B1 scandium antimonide; PET-MAD-S 1.6 (machine-learned potential); volume per atom: 26 Å³/atom; vs measured: volume = 25.14 Å³/atom (diffraction)
ordered SnS<sub>0.125</sub>Te<sub>0.875</sub> (Pmmm), -3% biaxial strain in the (100) plane; PET-OMAD-S (machine-learned potential); volume per atom: 29 Å³/atom
Hf<sub>2</sub>PbCaO<sub>6</sub> (Pmm2); LAK; volume per atom: 14 Å³/atom
TiSi2O6 (C2); DFT-LDA; volume per atom: 13 Å³/atom
ordered MoS<sub>1.25</sub>Se<sub>0.75</sub> (Pm), -2.4% biaxial strain in the (001) plane; GFN1-xTB (tight binding) (remark: doubtful: it relaxed to a cell whose proportions differ from the given one's by over 8%); volume per atom: 18 Å³/atom
AlGa2N3 (P3m1); PET-MAD-S 1.6+D3(BJ) (machine-learned potential); volume per atom: 11 Å³/atom
ordered In<sub>1.5</sub>Al<sub>0.5</sub>O<sub>3</sub> (Cm); GGA-PBEsol; volume per atom: 13 Å³/atom
ordered TiSi<sub>0.625</sub>Ge<sub>0.375</sub> (Pm); GGA-PBEsol; volume per atom: 15 Å³/atom
ordered Sn<sub>0.25</sub>Si<sub>0.75</sub>O<sub>2</sub> (Cmmm); PET-OMat-S (machine-learned potential); volume per atom: 9 Å³/atom
KPb2PCl2 (P-6m2), at 4 GPa; PET-MAD-S 1.6 (machine-learned potential); volume per atom: 26 Å³/atom
NaLaTi<sub>2</sub>O<sub>6</sub> (sodium lanthanum titanate) (Amm2), +1.2% biaxial strain in the (010) plane; GGA-PBEsol; volume per atom: 12 Å³/atom
LuTaO4 (P-4m2); GGA-PBEsol; volume per atom: 11 Å³/atom; vs measured: LuTaO4 (P2/c): volume = 11.92 Å³/atom (diffraction)
NbAs (niobium arsenide) (I4<sub>1</sub>md), +1% biaxial strain in the (110) plane; PW91; volume per atom: 18 Å³/atom; vs measured: unstrained NbAs (I41md): volume = 17.39 Å³/atom (diffraction)
Co<sub>8</sub>NbMo<sub>2</sub>Ti (P3m1); SevenNet-l3i5 (machine-learned potential); volume per atom: 12 Å³/atom
ordered In<sub>2</sub>S<sub>1.5</sub>Se<sub>1.5</sub> (P2/m), +3% biaxial strain in the (001) plane; PBE+D3(BJ); volume per atom: 25 Å³/atom
ThCr2Si2-type BaPd2As2 (I4/mmm); r²SCAN; volume per atom: 21 Å³/atom
NaTiNBr (R3m); GGA-PBEsol; volume per atom: 16 Å³/atom
TiSn (P63/mmc); MACE-MPA-0 (machine-learned potential); volume per atom: 26 Å³/atom
α-aluminum; r²SCAN; volume per atom: 16 Å³/atom; vs measured: volume = 16.60 Å³/atom (diffraction)
CrO (chromium monoxide) (P4<sub>2</sub>/mmc), -0.8% biaxial strain in the (001) plane; r²SCAN; volume per atom: 11 Å³/atom
MgZn5O6 (R3), +2% biaxial strain in the (0001) plane; MACE-MPA-0 (machine-learned potential); volume per atom: 13 Å³/atom
hexagonal HfBaSi₃O₉ (P6̄c2); MACE-MPA-0 (machine-learned potential); volume per atom: 15 Å³/atom; vs measured: volume = 14.20 Å³/atom (diffraction)
Zr2NTe (Pmm2); SevenNet-l3i5 (machine-learned potential); volume per atom: 19 Å³/atom
AlInGa₂P₄ (P3m1), P3m1 order with 20% unlike pairs; GGA-PBEsol; volume per atom: 21 Å³/atom